DFT results

Calculations on the (11-20) surface of Ti4AuGaC2 [P-6m2] (7.6 Å film) with r2SCAN+SOC yield an electron work function of 3.44 eV.

With HSE06, we obtain for the (100) surface of SrNiGe2 [Cmmm] (4.1 Å thick film) (remark: doubtful: the cells may differ in a second way, such as a distortion that only some of them made, so their differences needn't come from the stated change) an electron work function of 3.28 eV.

With r2SCAN+D4, we obtain for the (100) surface of CaAl4 [I4/mmm] (8.6 Å thick film) an electron work function of 3.95 eV.

Calculations on the (001) surface of TiTaMo2 [Cmcm] (6.7 Å film) with r2SCAN yield an electron work function of 4.72 eV.

With r2SCAN+SOC, we obtain for the (10-10) surface of Pt3B2 [R-3c] (6.8 Å thick film) an electron work function of 5.33 eV.

Calculations on the (11-20) surface of Pd3Au2In2Sn [R3m] (8.8 Å film) with PBEsol yield an electron work function of 4.46 eV.

With PBEsol, we obtain for the (001) surface of diyttrium carbide [Fd-3m] (10.2 Å thick film) an electron work function of 2.91 eV. In experiments on Y2C (R-3m), the work function is 2.9 eV (polycrystal, photoelectron spectroscopy).

With HSE06, we obtain for the (100) surface of CaPd2Sn [Pmmn] (11.4 Å thick film) an electron work function of 3.59 eV.

With r2SCAN, we obtain for a (100) film of CaPdAuGa2 (about 8 Å thick (on the ordered crystal's own axes), with Ag for the outermost Au) an electron work function of 3.94 eV.

With rMS-RPBEl, we obtain for a slab model of the (111) surface of VPd3 (roughly 11 Å in thickness, outermost Pd sites occupied by Pt) an electron work function of 5.11 eV.

Calculations on a (100) film of Mg4CuZn (about 13 Å thick) with optPBE-vdW yield an electron work function of 3.61 eV.

With r2SCAN, we obtain for the (100) surface of iridium monoboride [P4/nmm] (12.8 Å thick film) an electron work function of 5.05 eV.

Calculations on the (100) surface of Rh3Pt [I4/mmm] (5.7 Å thick film) with r2SCAN+D3(BJ)-ATM yield an electron work function of 5.14 eV.

Calculations on the (010) surface of La2PtGa [P21/m] (8.6 Å thick film) with r2SCAN+SOC yield an electron work function of 3.09 eV.

With PBEsol, we obtain for the (001) surface of Mg3IrCu [Cmcm] (8.9 Å film) an electron work function of 3.80 eV.

With r2SCAN+D3(BJ)-ATM+SOC, we obtain for the (110) surface of TiV2Ir [F-43m] (4.3 Å thick film) an electron work function of 4.42 eV.